First-principles data

1. IrY2Ge [Amm2, No. 38]: r2SCAN meta-GGA crystal density 8.26 g/cc, ΔE vs. competing phases 24 meV per atom, cohesive energy per atom 5.75 eV/atom, total DOS at the Fermi energy 0.54 per eV per atom
2. AlHf2N MAX phase: r2SCAN meta-GGA E_form -1.17 eV/atom
3. SnHgK2Se4 [I-42m, No. 121]: HSEsol magnetization M 0.00 μB per atom
4. antifluorite Li2Te: r2SCAN+rVV10 mean atomic volume 22.7 A^3/atom [experiment: volume 22.93 Å³/atom (diffraction)]
5. Rb2MoO4 [C2/m]: HSE06 hybrid DFT calculated direct gap Eg^dir 6.10 eV
6. CdAg2SiTe3S [P1, No. 1]: HSE06+D3 calculated bandgap 1.78 eV
7. ordered AgIn0.5Ga0.5Se2 [I-4, No. 82]: HSE06 hybrid DFT calculated bandgap 1.16 eV [experiment: AgIn0.5Ga0.5Se2 (alloy, I-42d): band gap 1.4 eV (optical transmission edge)]
8. Zn2CaAs2 [P-3m1, No. 164]: HSE06 hybrid DFT mean atomic volume 21.1 A^3/atom [experiment: volume 21.03 Å³/atom (diffraction)]
9. L12 Cu3Ag [Pm-3m], (100) surface: r2SCAN meta-GGA specific surface energy 1.42 J/m2
10. CoFe5 [P-3m1, No. 164]: r2SCAN, with independent particles imaginary part of the film's refractive index at 193 nm 1.61, thin-film refractive index (n) at λ = 193 nm 0.82
11. Zr2Sc3N4 [C2/m, No. 12], spin-orbit: if heavy: r2SCAN meta-GGA r2SCAN electron-phonon resistivity at 300 K in the lowest-resistivity direction, including any SOC correction 19.31 μΩ-cm, resistivity along the most resistive direction divided by that along the least resistive (r²SCAN, any spin-orbit correction included) 1.40, Ziman resistivity ρe-ph at T = 77 K (r²SCAN plus SOC correction, if any) 1.27 μΩ-cm, (1/ρ)(dρ/dT) of the phonon-limited resistivity at 300 K in r2SCAN with any SOC correction 0.473 % per K, electron transport relaxation time τtr at 300 K (Drude model, r2SCAN, incl. any SOC correction) 12.8 fs, unscreened plasma frequency ωp from the r²SCAN functional 4.05 eV
12. ordered BeSn0.5Si0.5P2 [I-4, No. 82]: r2SCAN meta-GGA r2SCAN phonon thermal conductivity in the a direction at 300 K from Boltzmann transport theory 46.24 W m-1 K-1, κ_lat,b (300 K, BTE, r2SCAN) 46.24 W m-1 K-1, c-axis phonon thermal conductivity κph at T = 300 K (Boltzmann transport equation, r²SCAN meta-GGA) 36.88 W m-1 K-1, cutoff MFP giving half of the total lattice thermal conductivity at 300 K by the BTE with the r2SCAN meta-GGA 511.4 nm, Tr(κL)/3 of the isotopically pure material at 300 K (BTE, r2SCAN functional) 47.48 W m-1 K-1, four-phonon scattering fraction for heat-carrying modes at 300 K from the Boltzmann transport equation with r2SCAN 5.0 %